DFT results

Formula  Symmetry  Method  Remark  Result  experiment
ZrCo2Ag  Pmma  DFT (r2SCAN)  -  maximum local magnetic moment 1.80 μ_B; Js 0.00 T; abs(P(EF)) 0.00 %; energy of the lowest non-ferromagnetic order relative to the ferromagnetic state -15 meV per magnetic atom  -
FeP3N6  Ibam  r2SCAN+rVV10  -  maximum local magnetic moment 3.87 μ_B; Js 0.55 T  -
Zn2Ru2O5  C2/m  DFT (r2SCAN)  -  maximum local magnetic moment 0.77 μ_B; Js 0.00 T; energy of the lowest non-ferromagnetic order relative to the ferromagnetic state -6 meV per magnetic atom  -
GdIn3O6  Pc  DFT (r2SCAN)  the magnetic order is undecided  maximum local magnetic moment 6.84 μ_B; Js 0.00 T; energy of the lowest non-ferromagnetic order relative to the ferromagnetic state -1 meV per magnetic atom  -
SrCoMnN2  P-1  DFT (r2SCAN)  -  maximum local magnetic moment 2.53 μ_B; Js 0.00 T; abs(P(EF)) 0.00 %; energy of the lowest non-ferromagnetic order relative to the ferromagnetic state -81 meV per magnetic atom  -
CuNiRu2O6  R3  r2SCAN+U  -  maximum local magnetic moment 1.57 μ_B; Js 0.34 T; abs(P(EF)) 100 %; energy of the lowest non-ferromagnetic order relative to the ferromagnetic state -36 meV per magnetic atom  -
HfTi5Cr6Ge6  Amm2  DFT (r2SCAN)  -  maximum local magnetic moment 2.46 μ_B; Js 0.46 T; abs(P(EF)) 6 %; energy of the lowest non-ferromagnetic order relative to the ferromagnetic state 92 meV per magnetic atom  -
LiNbFe2P2  P4/nmm  DFT (r2SCAN)  -  maximum local magnetic moment 2.50 μ_B; Js 0.00 T; abs(P(EF)) 0.00 %; energy of the lowest non-ferromagnetic order relative to the ferromagnetic state -32.9 meV per magnetic atom  -
NaSr3Ti2V2N8  P4mm  DFT (r2SCAN)  -  maximum local magnetic moment 0.24 μ_B; Js 0.00 T; abs(P(EF)) 0.00 %; energy of the lowest non-ferromagnetic order relative to the ferromagnetic state -15 meV per magnetic atom  -
CoPd5Si2  P-1  DFT (r2SCAN)  the magnetic order is undecided  maximum local magnetic moment 1.69 μ_B; Js 0.17 T; abs(P(EF)) 16 %; energy of the lowest non-ferromagnetic order relative to the ferromagnetic state 3 meV per magnetic atom  -
Ru3Bi5  P21/m  r2SCAN+rVV10  -  maximum local magnetic moment 0.78 μ_B; Js 0.00 T; abs(P(EF)) 0.00 %; energy of the lowest non-ferromagnetic order relative to the ferromagnetic state -5 meV per magnetic atom  -
Mo2MnB4  Immm  DFT (r2SCAN)  -  maximum local magnetic moment 3.22 μ_B; Js 0.00 T; abs(P(EF)) 0.00 %; energy of the lowest non-ferromagnetic order relative to the ferromagnetic state -99 meV per magnetic atom  -
ZnScO  P3  DFT (r2SCAN)  the magnetic order is undecided  maximum local magnetic moment 0.22 μ_B; Js 0.01 T; abs(P(EF)) 11 %; energy of the lowest non-ferromagnetic order relative to the ferromagnetic state 0.0 meV per magnetic atom  -
AgZn3O4  P42/mnm  DFT (r2SCAN)  -  maximum local magnetic moment 0.35 μ_B; Js 0.00 T; energy of the lowest non-ferromagnetic order relative to the ferromagnetic state -47 meV per magnetic atom  -
Mn2PtGe  P4/mmm  DFT (r2SCAN)  -  maximum local magnetic moment 3.87 μ_B; Js 0.00 T; abs(P(EF)) 0.00 %; energy of the lowest non-ferromagnetic order relative to the ferromagnetic state -123 meV per magnetic atom  -
Ti4Cr2Ge5  Ibam  DFT (r2SCAN)  -  maximum local magnetic moment 2.41 μ_B; Js 0.00 T; abs(P(EF)) 0.00 %; energy of the lowest non-ferromagnetic order relative to the ferromagnetic state -148 meV per magnetic atom  -
Ti3Co5B2  P4/mbm  DFT (r2SCAN)  -  maximum local magnetic moment 0.97 μ_B; Js 0.00 T; abs(P(EF)) 0.00 %; energy of the lowest non-ferromagnetic order relative to the ferromagnetic state -7.7 meV per magnetic atom  -
MnCoNiAl  Pmmm  DFT (r2SCAN)  -  maximum local magnetic moment 3.38 μ_B; Js 1.23 T; abs(P(EF)) 63 %; energy of the lowest non-ferromagnetic order relative to the ferromagnetic state 78 meV per magnetic atom  MnCoNiAl (alloy, Pm-3m): saturation moment per atom 1.17 μB (0 K, VSM at 1.5 T)
MgNiFeRuO6  R3  hybrid DFT (HSE06)  -  maximum local magnetic moment 3.97 μ_B; Js 0.69 T; energy of the lowest non-ferromagnetic order relative to the ferromagnetic state -91 meV per magnetic atom  -
Cu3RuO4  C2/m  r2SCANh  the magnetic order is undecided  maximum local magnetic moment 1.15 μ_B; Js 0.00 T; energy of the lowest non-ferromagnetic order relative to the ferromagnetic state -54 meV per magnetic atom  -
Cu5FeAlRh5O13  P3m1  r2SCAN+U  -  maximum local magnetic moment 4.01 μ_B; energy of the lowest non-ferromagnetic order relative to the ferromagnetic state -9 meV per magnetic atom  -
BiSc2AlTe5  P63/mmc  r2SCAN+rVV10  the magnetic order is undecided  maximum local magnetic moment 0.58 μ_B; Js 0.00 T; abs(P(EF)) 0.00 %; energy of the lowest non-ferromagnetic order relative to the ferromagnetic state 0.0 meV per magnetic atom  -
CaMnO3 (calcium manganese oxide)  Pnma  SCAN  -  maximum local magnetic moment 2.32 μ_B; Js 0.00 T; energy of the lowest non-ferromagnetic order relative to the ferromagnetic state -50 meV per magnetic atom  ordered moment 2.7 μB (perovskite, for Mn, 97% of Mn as Mn4+)
ZrTi2O5  C2/m  r2SCAN+U  -  maximum local magnetic moment 0.59 μ_B; Js 0.00 T; energy of the lowest non-ferromagnetic order relative to the ferromagnetic state -48 meV per magnetic atom  -
V2AsSe  P-6m2  DFT (r2SCAN)  -  maximum local magnetic moment 1.97 μ_B; Js 0.00 T; energy of the lowest non-ferromagnetic order relative to the ferromagnetic state -131 meV per magnetic atom  -
MgTi2VN4  P2/c  DFT (r2SCAN)  -  maximum local magnetic moment 1.37 μ_B; Js 0.00 T; abs(P(EF)) 0.00 %; energy of the lowest non-ferromagnetic order relative to the ferromagnetic state -227 meV per magnetic atom  -
BaNi2TiO6  P1  r2SCAN+U  the magnetic order is undecided  maximum local magnetic moment 1.70 μ_B; Js 0.00 T  -
RbFeO2  Pna21  DFT (r2SCAN)  -  maximum local magnetic moment 3.48 μ_B; Js 0.00 T; energy of the lowest non-ferromagnetic order relative to the ferromagnetic state -475.9 meV per magnetic atom  RbFeO2 (Pbca): ordered moment 3.925 μB (for Fe, neutron powder diffraction)
MnFeAs2  Pmn21  DFT (r2SCAN)  -  maximum local magnetic moment 3.36 μ_B; Js 0.19 T; abs(P(EF)) 61 %; energy of the lowest non-ferromagnetic order relative to the ferromagnetic state -23.7 meV per magnetic atom  -
Cr2Ga2C  P63/mmc  DFT (r2SCAN)  -  maximum local magnetic moment 1.16 μ_B; Js 0.00 T; abs(P(EF)) 0.00 %; energy of the lowest non-ferromagnetic order relative to the ferromagnetic state -52 meV per magnetic atom  -
Cr2VO5  P-1  DFT (r2SCAN)  -  maximum local magnetic moment 2.42 μ_B; Js 1.02 T; energy of the lowest non-ferromagnetic order relative to the ferromagnetic state 6 meV per magnetic atom  -
VCoAl2  P4/mmm  DFT (r2SCAN)  -  maximum local magnetic moment 0.50 μ_B; Js 0.00 T; abs(P(EF)) 0.00 %; energy of the lowest non-ferromagnetic order relative to the ferromagnetic state -5 meV per magnetic atom  -